Simulation summary

CaO9Pb2Ta3 (space group P4/mmm) | PBEsol | density of states within about 0.4 eV of the Fermi level: 0.353 states/eV per atom
FeGeSc (space group P-62m), +1.6% [0001] uniaxial strain, lateral dimensions fixed | PBE | density of states within about 0.2 eV of the Fermi level: 1.001 states/eV per atom | spin polarisation near the Fermi level: -50.12 % | largest spin moment on one atom: 2.010 μB | energy relative to the unstrained cell: 1.882 meV/atom | uniaxial stress, positive in tension: 2.442 GPa; vs measured: FeGeSc (P-62m): ordered moment 0.53 μB (for Fe, at 4 K, by neutron diffraction, on a single crystal)
CrGeNb4 (space group P4/mcc) | PBE | volume: 17.2 Å³ per atom
Cd2SeS (space group P-4m2), +2% uniaxial strain along [100] | PBE | electron effective mass: 0.09 electron masses
AsBiF12Li2 (space group P-1), [001] axis strained uniaxially by +0.5% | SevenNet-l3i5 (machine-learned potential) | energy relative to the unstrained cell: 0.025 meV/atom | uniaxial stress, positive in tension: 0.117 GPa
IMn2P (space group R-3m) | r²SCAN (remark: not the ground state) | density of states within about 0.2 eV of the Fermi level: 0.521 states/eV per atom | mean Fermi velocity: 3.332 10⁵ m/s | spin polarisation near the Fermi level: 31.95 % | largest spin moment on one atom: 3.139 μB
Bi2GeSe2Te2 (space group R3m) | rVV10 | formation energy: -0.26 eV per atom
BiCa6N2Sb (space group Fm-3m) | PBEsol | bulk modulus: 61 GPa
IrRuSi4Ti2 (space group Pm) | PET-OMat-S (machine-learned potential) | formation energy: -0.51 eV per atom
C2NbTa (space group R-3m) | PBEsol (remark: without LO-TO splitting) | highest zone-center phonon: 672 cm⁻¹
Ag6BrClO2 (space group P4/mmm) | PBE+D3(BJ) | volume: 18.1 Å³ per atom
Mg2SeTe (space group R3m) | PET-OMat-S (machine-learned potential) | shear modulus (Hill average): 13.15 GPa | Young's modulus (Hill average): 35.48 GPa | elastic constant C11: 60.70 GPa | elastic constant C12: 30.50 GPa | elastic constant C13: 26.37 GPa | elastic constant C33: 65.22 GPa
CdCs2O6Se2 (space group R-3m), +0.75% isotropic strain within the (10-10) plane | LDA (remark: doubtful) | hole mass (harmonic mean over directions): 1.883 m_e
AgNb2O7Sc (space group I-4m2), 2.5 GPa | HSE06+D3(BJ)-ATM | calculated smallest direct gap: 1.857 eV
O6Pb2TiZr (space group Pmm2), input geometry: Pmm2, No. 25 | PBE | formation energy: -2.41 eV per atom
AsIn2Sb (space group Cm), Cm-type ordering | PET-OMat-S (machine-learned potential) | volume: 33.0 Å³ per atom
simple cubic Bi, starting from the P21/m structure | PBEsol | volume: 33.5 Å³ per atom; vs measured: Bi (R-3m): volume 35.07 Å³/atom (78 K, diffraction)
ScB2N3 (space group R32) | LDA | calculated band gap: 0.00 eV
Ge2SeTe, freestanding sheet, uniaxial ΔL/L0 = -1% along the in-plane direction orthogonal to a shortest lattice vector | LDA (remark: doubtful) | electron effective mass: 0.14 electron masses
Na4O5Te (space group P-1), +3.6% isotropic strain within the (001) plane | PBEsol | energy relative to the unstrained cell: 10.30 meV/atom | mean in-plane stress, positive in tension: 3.551 GPa
AgIn (space group P3m1) | r²SCAN (remark: doubtful) | density of states within about 0.2 eV of the Fermi level: 0.322 states/eV per atom | mean Fermi velocity: 10.70 10⁵ m/s
INbSb (space group P-6m2) | PW91 | density of states within about 0.2 eV of the Fermi level: 0.623 states/eV per atom
Ga2In2SSe3 (space group P3m1) | r2SCAN+D3(BJ) | lattice constant a: 3.839 Å | lattice constant c: 16.39 Å | density: 5.063 g/cm³ | mean distance to the nearest neighbour: 2.519 Å | shortest distance from Ga to its first shell of neighbours: 2.409 Å | longest distance from Ga to its first shell of neighbours: 2.481 Å
Al2LaO6Y (space group P-3m1) | HSE06@PBE | calculated smallest direct gap: 5.288 eV
β-N4Si3, +0.75% isotropic strain within the (0001) plane | HSE06@PBE | calculated smallest direct gap: 6.009 eV; vs measured: unstrained N4Si3 (γ, spinel, Fd-3m): band gap 5.05 eV (direct)
Mg3WO6 (space group R-3) | PET-MAD-S 1.6+D3(BJ) (machine-learned potential) | elastic constant C44: 80.46 GPa | Poisson's ratio (Hill average): 0.286 | longitudinal speed of sound in a polycrystal: 6.673 km/s | transverse speed of sound in a polycrystal: 3.651 km/s | elastic Debye temperature: 549.2 K
Ni3PtSi4 (space group Pmc21), [100] axis strained uniaxially by -2% | SevenNet-l3i5 (machine-learned potential) | energy relative to the unstrained cell: 1.238 meV/atom | uniaxial stress, positive in tension: -1.496 GPa
Mg3Pt2 (space group P63/mmc) | PET-OMAD-S (machine-learned potential) | elastic constant C44: 26.65 GPa
CCrTi (space group P3m1) | PBE | volume: 11.3 Å³ per atom
Co4FePt3 (space group I4/mmm), +1% biaxial strain in the (001) plane | PBE | volume: 13.2 Å³ per atom
GeSiTaZr (space group Pmm2), -1% isotropic strain within the (010) plane | PBEsol | longest distance from Zr to its first shell of neighbours: 3.181 Å | strain normal to the (010) plane: 1.007 %
AlO3Sc (space group R32) | MACE-MPA-0+D3(BJ) (machine-learned potential) | volume: 10.1 Å³ per atom; vs measured: AlO3Sc (Pnma): volume 9.30 Å³/atom (283 K, diffraction)